compound, space group, case, method, volume [Å³/atom], experiment
MgAgNiAl, F-43m, -, LAK, 15.3, -
HfAlC2, "P4/mmm, tetragonal", -, PET-OMat-S (machine-learned potential), 11.5, -
Ga3Al3TeSe2S3, "P31m, trigonal", -, MACE-MPA-0+D3(BJ) (machine-learned potential), 24.4, -
NaBa4CuC2O10, "I-42m, tetragonal", pressurized to 6 GPa, DFT (PBEsol), 13.3, -
AlClBr2, P1, -, r2SCAN+D3(BJ), 25.7, -
ZnTe (zinc telluride), "P6422, hexagonal", -, hybrid DFT (HSE06), 26.1, ZnTe (F-43m): volume 28.22 Å³/atom (diffraction)
Ce4Mn4SiGe3, "I4mm, tetragonal", -, DFT (PBEsol), 18.4, -
Ga7P3As4, R3m, -, DFT (PBEsol), 21.5, -
SrIrCoSi2, I-4m2, -, AM05, 16.7, -
ScAuGe, "F-43m, cubic", -0.8% uniaxial strain parallel to [111], PET-OMAD-S (machine-learned potential), 19.8, unstrained ScAuGe (P63mc): volume 18.34 Å³/atom (diffraction)
GaAl2P3, Imm2, -2% uniaxial strain along [100], GFN1-xTB (tight binding), 21.5, -
CdMg6S7, "R3m, rhombohedral", -, DFT (PBEsol), 22.9, -
NiAl4Ge, "P4/mmm, tetragonal", -, hybrid DFT (HSE06), 16.7, -
CuPtF6, "R-3, rhombohedral", +2% uniaxial strain parallel to [0001], DFT (r2SCAN), 12.1, unstrained CuPtF6 (P-1): volume 12.28 Å³/atom (diffraction)
ordered In0.5Ga0.5S, "R3m, rhombohedral", +1% uniaxial strain parallel to [0001], HSE06+D3(BJ), 23.2, -
ZnSiO3 (zinc metasilicate), "Amm2, orthorhombic", -, MACE-MPA-0 (machine-learned potential), 13.5, ZnSiO3 (C2/c): volume 11.05 Å³/atom (diffraction)
La2O3, C2/m, -, PET-OMat-S+D3(BJ) (machine-learned potential), 16.2, La2O3 (Ia-3): volume 18.62 Å³/atom (diffraction)
Mg3N2, R-3c, at 4 GPa, DFT (r2SCAN), 11.5, -
hexagonal-diamond Ge, P63/mmc, +2.4% biaxial strain in the (11-20) plane, optB88-vdW, 25.2, unstrained Ge (Fd-3m): volume 22.63 Å³/atom (diffraction)
Mg4IrCuIn2, P-6m2, -, DFT (PBEsol), 19.1, -
ordered Ge0.25Si0.75, "I-42d, tetragonal", +3% uniaxial strain parallel to [100], DFT (LDA), 20.6, -
K2GeBr4, C2/m, +1% biaxial strain in the (001) plane, DFT (r2SCAN), 32.4, -
Ir3In2Al, P4/mmm, -, DFT (PBEsol), 15.5, -
In2Ga2AsSb3, "Pmm2, orthorhombic", under biaxial strain of -1% in the (100) plane, DFT (r2SCAN), 29.9, -